Calculated properties

crystal & space group & case & functional & remark & result & lab value \\
\hline
tetragonal MnCuO2 (manganese copper oxide) & I4122, #98 & - & PBEsol+SOC & - & density of states N(E) averaged over approximately EF ± 0.4 eV 0.504 states/eV per atom; largest single-site spin moment (m_max) 3.312 μ_B; maximum magnitude of the site-projected orbital moment 0.014 μ_B & MnCuO2 (triclinic low-temperature crednerite (C-1 setting), P-1): ordered moment 3.03 μB (for Mn, 4 K, neutron powder diffraction) \\
L12 Ni3Pt & - & substitutional Ca on the Pt site, site fraction 1/8 & PBEsol & - & density of states N(E) averaged over approximately EF ± 0.4 eV 1.474 states/eV per atom; spin polarization P close to the Fermi level -50.79 %; net spin magnetic moment per cell 17.18 μ_B; largest single-site spin moment (m_max) 0.664 μ_B & - \\
rhombohedral Ba-Pd-Cu-Al compound Ba2PdCuAl6 & R-3m, #166 & substitutional Ca on the Ba site, site fraction 1/8 & r2SCAN & - & density of states N(E) averaged over approximately EF ± 0.4 eV 0.270 states/eV per atom & - \\
monoclinic ScHf2Co4Si4 (scandium hafnium cobalt silicide) & C2/m, #12 & neutral Sc on the Hf site, 33-atom supercell & r2SCAN+rVV10 & - & density of states N(E) averaged over approximately EF ± 0.4 eV 0.605 states/eV per atom & - \\
monoclinic IrPt3Si4 (iridium platinum silicide) & Pm, #6 & - & PBEsol & - & density of states N(E) averaged over approximately EF ± 0.4 eV 0.221 states/eV per atom & - \\
rhombohedral Zr-Ir-Co compound Zr2IrCo3 & R-3m, #166 & substitutional Cu on the Ir site, site fraction 1/4 & r2SCAN & - & density of states N(E) averaged over approximately EF ± 0.4 eV 0.878 states/eV per atom; spin polarization P close to the Fermi level -14.34 %; largest single-site spin moment (m_max) 1.572 μ_B & - \\
hexagonal Zr-Co-Pb compound Zr5CoPb3 & P63/mcm, #193 & substitutional Ni on the Co site, site fraction 1/4 & PBEsol & - & density of states N(E) averaged over approximately EF ± 0.4 eV 0.885 states/eV per atom & - \\
tetragonal Zn2AlTe4 (zinc aluminum telluride) & P-42m, #111 & substitutional Pb on the Al site, site fraction 1/4 & r2SCAN & - & density of states N(E) averaged over approximately EF ± 0.4 eV 0.532 states/eV per atom & - \\
tetragonal Mg-Ru-Pt compound Mg2RuPt9 & P4/mmm, #123 & - & LDA & - & density of states N(E) averaged over approximately EF ± 0.4 eV 0.983 states/eV per atom & - \\
cubic Nb-In compound Nb3In & Pm-3n, #223 & - & HISS & - & density of states N(E) averaged over approximately EF ± 0.4 eV 1.014 states/eV per atom & - \\
rhombohedral Ti-Ni compound Ti3Ni4 & R-3, #148 & substitutional Zr on the Ni site (8-fold site), with 12.5% zirconium & vdW-DF2 & - & density of states N(E) averaged over approximately EF ± 0.4 eV 1.096 states/eV per atom & - \\
rhombohedral Mg-Hf compound Mg3Hf2 & R-3m, #166 & - & PBEsol & - & density of states N(E) averaged over approximately EF ± 0.4 eV 0.654 states/eV per atom & - \\
Sr2CaPt7Si2 & C2/m & K substituting for Sr, 1 in 6 & PBEsol & - & density of states N(E) averaged over approximately EF ± 0.4 eV 0.341 states/eV per atom & - \\
tetragonal Ca2ScPt7P3 (calcium scandium platinum phosphide) & I-4m2, #119 & neutral Pt monovacancy (site 3 of 4), 26-atom supercell & r2SCAN & - & density of states N(E) averaged over approximately EF ± 0.4 eV 0.326 states/eV per atom & - \\
orthorhombic ordered Hf0.25Zr0.75Bi & Pmmn, #59 & substitutional Sc on the Hf site, site fraction 1/4 & optB88-vdW & - & density of states N(E) averaged over approximately EF ± 0.4 eV 0.595 states/eV per atom & - \\
orthorhombic Ru-Pt compound Ru5Pt3 & Cmm2, #35 & neutral Pt on the Ru site (next to 5 Pt and 7 Ru), 32-atom supercell & PBEsol & - & density of states N(E) averaged over approximately EF ± 0.4 eV 1.191 states/eV per atom & - \\
Ta3Sn & Pm-3n & Cu substituting for Sn, 1 in 8 & GAM & - & density of states N(E) averaged over approximately EF ± 0.4 eV 1.043 states/eV per atom & - \\
tetragonal Mg-Pd-Zn compound Mg2PdZn5 & I4/mmm, #139 & substitutional Cu on the Mg site, site fraction 1/8 & HSEsol & doubtful: the k-mesh, or the interpolation on it, may be too coarse & density of states N(E) averaged over approximately EF ± 0.4 eV 0.221 states/eV per atom & - \\
trigonal NbTa4CN4 & P3m1, #156 & substitutional Sb on the Nb site, site fraction 1/4 & optB88-vdW & - & density of states N(E) averaged over approximately EF ± 0.4 eV 0.324 states/eV per atom & - \\
IrGe4 & P3121 & Sn substituting for Ge (site 2 of 3), 1 in 24 & HSE06 & - & density of states N(E) averaged over approximately EF ± 0.4 eV 0.170 states/eV per atom & - \\
Sr2IrZn & R3m & neutral Sr interstitial, 28-atom cell & LDA & - & density of states N(E) averaged over approximately EF ± 0.4 eV 0.622 states/eV per atom & - \\
triclinic CaNb3O8 (calcium niobium oxide) & P1, #1 & substitutional Zr on the Nb site (site 3 of 3), site fraction 1/9 & HSE06 & - & density of states N(E) averaged over approximately EF ± 0.4 eV 0.124 states/eV per atom & - \\
tetragonal U-Cu-Al compound UCu4Al8 & I4/mmm, #139 & neutral U on the Al site (12-fold site), 26-atom supercell & PBEsol & - & density of states N(E) averaged over approximately EF ± 0.4 eV 0.787 states/eV per atom; spin polarization P close to the Fermi level 17.99 %; net spin magnetic moment per cell 3.54 μ_B; largest single-site spin moment (m_max) 1.058 μ_B & - \\
RuCu3S4 & I-42m & neutral Cu-on-Ru antisite, 32-atom cell & LDA & - & density of states N(E) averaged over approximately EF ± 0.4 eV 0.577 states/eV per atom & - \\
tetragonal Ni-Ag-Al compound NiAgAl2 & P4/mmm, #123 & - & HISS & - & density of states N(E) averaged over approximately EF ± 0.4 eV 0.183 states/eV per atom & - \\
tetragonal Ba-Sr-Mg-In compound Ba4Sr8Mg3In & I4mm, #107 & - & PBEsol & - & density of states N(E) averaged over approximately EF ± 0.4 eV 1.151 states/eV per atom; GH 9.12 GPa; Hill Young's modulus EH 22.72 GPa; highest zone-center phonon frequency of the computed cell 162.6 cm-1; isotropic Poisson ratio (VRH) 0.246; longitudinal acoustic velocity (polycrystalline average) 2.864 km s⁻¹ & - \\
NaCl-type hafnium monocarbide & - & substitutional Pd on the Hf site, site fraction 1/16 & PBEsol & - & density of states N(E) averaged over approximately EF ± 0.4 eV 0.164 states/eV per atom & - \\
Zr3NbSi4C8 & Pm & - & OFR2 & - & density of states N(E) averaged over approximately EF ± 0.4 eV 0.226 states/eV per atom & - \\
orthorhombic Sr-Au-Ga-Bi compound Sr2Au3Ga4Bi & C222, #21 & substitutional Zn on the Au site (5-fold site), site fraction 1/9 & HSE06 & - & density of states N(E) averaged over approximately EF ± 0.4 eV 0.308 states/eV per atom & - \\
U4Re7Si6 & Im-3m & neutral Si interstitial, 34-atom cell & PBEsol+SOC & - & density of states N(E) averaged over approximately EF ± 0.4 eV 0.896 states/eV per atom & - \\
hexagonal Mg-Sc-Au compound MgScAu2 & P63/mmc, #194 & neutral Mg on the Sc site, 32-atom supercell & PBEsol & - & density of states N(E) averaged over approximately EF ± 0.4 eV 0.544 states/eV per atom & - \\
orthorhombic SnGe2 (tin germanide) & Pmm2, #25 & - & optB88-vdW & - & density of states N(E) averaged over approximately EF ± 0.4 eV 0.082 states/eV per atom & - \\